Calculated properties

* rock-salt GaP (Fm-3m): optB88-vdW (remark: without LO-TO splitting) top optical phonon 140 cm⁻¹ [experiment: GaP (zinc blende, F-43m): highest zone-centre phonon 367.3 cm⁻¹ (300 K, Raman scattering)]
* ZrWCu6 (Pmm2, No. 25): EAM (force field) (remark: without LO-TO splitting) top optical phonon 284 cm⁻¹
* Mg2STe (P3m1, No. 156), +2.4% biaxial strain in the (11-20) plane: PET-OMAD-S (machine-learned potential) (remark: without LO-TO splitting) top optical phonon 330 cm⁻¹
* rhombohedral cesium germanium tribromide, +2% biaxial strain in the (0001) plane, other dimensions held: GGA-PBE (remark: without LO-TO splitting) top optical phonon 182 cm⁻¹ [experiment: unstrained CsGeBr3 (R3m): highest zone-centre phonon 160 cm⁻¹ (powder, unpolarised Raman)]
* Cs2FBr (R-3m, No. 166): GGA-PBE (remark: without LO-TO splitting) top optical phonon 141 cm⁻¹
* Sn2GeSi (P3m1, No. 156): LDA (remark: without LO-TO splitting) top optical phonon 348 cm⁻¹
* C (R-3m), +1% uniaxial strain along [11-20]: r²SCAN+rVV10 (remark: without LO-TO splitting) top optical phonon 1596 cm⁻¹ [experiment: unstrained C (diamond, Fd-3m): highest zone-centre phonon 1332 cm⁻¹ (single crystal, Raman)]
* PbGe3 (P-6m2): PET-OMat-S (machine-learned potential) (remark: without LO-TO splitting) top optical phonon 246 cm⁻¹
* Sn3Si5 (P-43m, No. 215), on the lattice of Si5Ge3: GGA-PBEsol (remark: without LO-TO splitting) top optical phonon 541 cm⁻¹
* rock-salt LiBr (Fm-3m), +5.4% shear strain between [001] and [110]: r²SCAN (remark: without LO-TO splitting) top optical phonon 160 cm⁻¹ [experiment: LiBr (Fm-3m): highest zone-centre phonon 171 cm⁻¹ (film, 295 K, far-infrared transmission minimum)]
* ZrTa3Si4C8 (I-4m2): PET-OMAD-S (machine-learned potential) (remark: without LO-TO splitting) top optical phonon 770 cm⁻¹
* VCoSi (F-43m, No. 216): LDA (remark: without LO-TO splitting) top optical phonon 384 cm⁻¹